Calculated properties

DFT-PBEsol run on monoclinic Zn6Se3TeS2 (P2, monoclinic) finished: mean electron effective mass = 0.09 m_e
DFT-PBE run on monoclinic LiPSe2 (Cc, monoclinic) (remark: doubtful) finished: static dielectric constant = 13.7
rev-vdW-DF2 run on rhombohedral GeBi2Te4 (R-3m, rhombohedral), -1% biaxial strain in the (0001) plane finished: hole mass (harmonic mean over directions) = 0.095 m_e
PBE0@PBE run on indium(II) telluride (InTe), 2D slab finished: ionization energy = 5.62 eV
DFT (LDA) run on hexagonal ordered Ta0.5Nb0.5P (P-6m2, hexagonal), +2.25% biaxial strain in the (0001) plane finished: mean Fermi velocity = 3.464 10⁵ m/s
PBE+U run on orthorhombic Ti2ZrPb3O9 (Cmm2, orthorhombic), +4.5% shear strain between [010] and [100] (remark: doubtful) finished: hole mass (harmonic mean over directions) = 0.617 m_e
SevenNet-0 (machine-learned potential) run on tetragonal HfZr2Ba3O9 (P4/mmm, tetragonal) (remark: without LO-TO splitting) finished: highest zone-center phonon frequency = 718 cm-1
PET-OMAD-S (machine-learned potential) run on orthorhombic GaCa2Ge (Amm2, orthorhombic) (remark: without LO-TO splitting) finished: highest zone-center phonon frequency = 214 cm-1
PBE0 run on alpha-Bi2SeO5, +1.6% biaxial strain in the (001) plane, other dimensions held (remark: doubtful: the step to a band edge, which was taken from another method's bands, may not hold here) finished: computed band gap = 4.71 eV
DFT-PBEsol run on InGaAlP3 (P3m1) (remark: doubtful) finished: mean electronic relative permittivity = 10.10, long-wavelength refractive index (mean over directions) = 3.178
DFT-r2SCAN run on trigonal CdSiNSb (P3m1, trigonal), at 1.5 GPa finished: volume = 20.8 Å³/atom
DFT-PBE run on hexagonal Ga2H3P3O9 (P63/m, hexagonal) finished: computed band gap = 5.15 eV
DFT-PBE run on cubic potassium hexachlorohafnate(IV) finished: lowest optical phonon at the zone centre (negative if imaginary) = -42.03 cm⁻¹
DFT-PBEsol run on hexagonal Cu5Ca (P6/mmm, hexagonal) finished: formation energy = -0.10 eV/atom
DFT-PBE run on trigonal ordered InP0.5Sb0.5 (P3m1, trigonal), P3m1 order with 50% unlike pairs finished: volume = 31.3 Å³/atom
DFT (LDA) run on trigonal titanium disulphide (TiS2) (P-3m1, trigonal), -2.4% uniaxial strain along [1-100] finished: volume = 17.0 Å³/atom; vs experiment: unstrained TiS2 (P-3m1): volume 18.96 Å³/atom (diffraction)
optB88-vdW run on trigonal ordered Mg0.5Cd0.5Te (P3m1, trigonal), at 8 GPa finished: volume = 30.3 Å³/atom
DFT-PBE run on tetragonal CaLi4N2 (I41/amd, tetragonal) finished: hole mass (harmonic mean over directions) = 3.191 m_e
DFT-r2SCAN run on monoclinic Sn2CdMgO4 (Pm, monoclinic), on the lattice of MgCdZn2O4 finished: mean distance to the nearest neighbour = 1.974 Å, mean distance from the Sn site to its 4 nearest neighbours = 2.097 Å
PET-OMAD-S+D3(BJ) (machine-learned potential) run on monoclinic InAgCl4 (C2/m, monoclinic) finished: lowest optical phonon at the zone centre (negative if imaginary) = 37.12 cm⁻¹
DFT-r2SCAN run on rhombohedral TiGe (R-3m, rhombohedral) finished: formation energy = -0.28 eV/atom
SevenNet-l3i5 (machine-learned potential) run on orthorhombic Al4NiCo2Mn (Cmmm, orthorhombic), Cmmm order with 71% unlike pairs finished: bulk modulus = 166 GPa
DFT-PBEsol run on TaW4 (C2/m), +2.4% biaxial strain in the (001) plane finished: density of states within about 0.2 eV of the Fermi level = 0.384 states/eV per atom, energy relative to the unstrained cell = 27.25 meV/atom, mean in-plane stress, positive in tension = 11.20 GPa
DFT-PBE run on tetragonal Co2WMoTa4 (P4/mmm, tetragonal) finished: volume = 15.8 Å³/atom
r2SCAN+D3(BJ) run on In6Se5S, 2D slab, -1% uniaxial strain along a shortest lattice vector finished: mean electron effective mass = 0.21 m_e
DFT-PBEsol run on monoclinic AlSc2N3 (C2/c, monoclinic), +0.5% biaxial strain in the (100) plane finished: volume = 10.4 Å³/atom
MACE-MPA-0 (machine-learned potential) run on monoclinic nickel diphosphide (C2/c, monoclinic) finished: volume = 14.7 Å³/atom; vs experiment: volume 14.50 Å³/atom (diffraction)
DFT-PBE run on hexagonal AlGaIn2O6 (P-6m2, hexagonal), -0.5% biaxial strain in the (0001) plane finished: lowest optical phonon at the zone centre (negative if imaginary) = 85.67 cm⁻¹, mean electronic relative permittivity = 4.263
DFT-r2SCAN run on eitelite MgNa2C2O6, at 5 GPa finished: mean electron effective mass = 1.26 m_e
DFT-PBE run on tetragonal Ti2CaBaO6 (P4/mmm, tetragonal), +1.6% uniaxial strain along [110] finished: mean electron effective mass = 0.60 m_e
DFT-PBE run on chalcostibite-type copper antimony diselenide, -1.2% biaxial strain in the (010) plane finished: energy relative to the unstrained cell = 1.714 meV/atom, mean in-plane stress, positive in tension = -0.899 GPa
DFT-r2SCAN run on orthorhombic WTiO5 (Pmn21, orthorhombic), -1.2% biaxial strain in the (001) plane finished: volume = 13.0 Å³/atom